DFT results

MgCdSSe (Pmc21)
functional: QSGW
computed bandgap energy: 3.7 eV

LaAu4Ga3 (P4/mmm), Pb substituting for Ga (5-fold site), 1 in 12
functional: GGA-PBEsol
density of states N(E) averaged over approximately E_F ± 0.4 eV: 0.434 states/eV per atom

ZrAgAl, (100) film, about 11 Å thick
functional: r²SCAN
computed bandgap energy: 0.0 eV

MnSnF6 (P-1), Cu substituting for Mn, 1 in 4
functional: BEEF-vdW
net spin magnetisation per cell: 4.076 μB
largest local magnetic moment (spin contribution): 4.566 μB

GaCl3, sheet
functional: HSE
remark: doubtful: two programs disagree under PBEsol
computed bandgap energy: 5.5 eV

TaWMo₂C₄ (P3m1), phosphorus-for-carbon substitution (next to 3 Ta and 3 W), 1 in 16
functional: GGA-PBEsol
energy of substitution: 0.5 eV

KZnSb (P-6m2), (11-20) surface, 9.0 Å film
functional: r²SCAN
ionization energy: 3.7 eV

ordered GaP₀.₂₅Sb₀.₇₅ (R3m), tin-for-antimony substitution (site 2 of 3), 1 in 12
functional: BEEF-vdW
density of states N(E) averaged over approximately E_F ± 0.4 eV: 0.133 states/eV per atom

(010) ScNb₂B₄ surface (Immm), 5.0 Å film
functional: r2SCAN+rVV10
work function Φ: 4.4 eV

MgSc₂CSn (P2/m), calcium-for-magnesium substitution, 1 in 6
functional: PET-OMAD-S (machine-learned potential)
energy of substitution: 0.0 eV

Ta3CN2 (P-6m2), O substituting for N (site 1 of 2), 1 in 16
functional: GGA-PBEsol
density of states N(E) averaged over approximately E_F ± 0.4 eV: 0.336 states/eV per atom

IrAgCu₆ (P4/mmm), neutral copper-on-silver antisite defect, 32-atom cell, from the pure elements
functional: GAM
remark: doubtful: it includes the strain energy of another functional's geometry
defect formation enthalpy ΔH_f: -0.6 eV

Hf₃ScZn₂Al₆ (R3m)
functional: HSE
remark: doubtful: it includes the strain energy of another functional's geometry
formation energy referenced to the R-3m phases of Sc₂ZnAl₃ and Hf₂ZnAl₃: 11.32 meV per atom

LaTa6Sn6 (P6/mmm), neutral Ta vacancy, 26-atom cell
functional: r²SCAN
density of states N(E) averaged over approximately E_F ± 0.4 eV: 0.461 states/eV per atom

ordered Ge₁.₅Si₂.₅C₃ (Cm), neutral vacant germanium site (next to 3 C), 42-atom cell
functional: GGA-PBEsol
density of states N(E) averaged over approximately E_F ± 0.4 eV: 0.174 states/eV per atom

ScBiS₃ (P2₁/m)
functional: GGA-PBEsol
computed bandgap energy: 1.0 eV

chalcopyrite MgGeP₂, molybdenum-for-germanium substitution, 1 in 10
functional: HSE
remark: doubtful
computed max. energy gap near E_F: 0.997 eV
measured: undoped MgGeP2 (sphalerite, F-43m): band gap = 2.0 eV

Co₃PdNi (Cmcm)
functional: BEEF-vdW
density of states N(E) averaged over approximately E_F ± 0.4 eV: 0.974 states/eV per atom
degree of spin polarisation around E_F: -65.50 %
largest local magnetic moment (spin contribution): 1.768 μB

ZrSiO₄ (C2/c)
functional: GGA-PBEsol
remark: doubtful: it relaxed to a cell whose proportions differ from the given one's by over 8%
V/N: 10 A^3/atom
measured: ZrSiO4 (I41/amd): volume = 10.97 Å³/atom (diffraction)

Ba2Pd6SiAs (R-3m), (10-10) surface, 7.7 Å film
functional: DFT-LDA
electron affinity (EA): 3.4 eV

Zn₅SSe₃Te (Cm), neutral native tellurium interstitial, 30-atom cell
functional: PBE0-1/3
computed max. energy gap near E_F: 3.004 eV
computed occupied-unoccupied gap: 3.004 eV

Ag₅Al₄ (I4/mmm)
functional: GGA-PBEsol
minimum optical phonon frequency ω_min at the Γ point (imaginary modes negative): 31.93 1/cm

(11-20) TaMo₂C surface (P6₃/mmc), 4.5 Å film
functional: r²SCAN
specific surface energy: 2.9 J m-2

(100) GdScGe surface (I4/mmm), 8.4 Å film
functional: HSE
work function Φ: 3.4 eV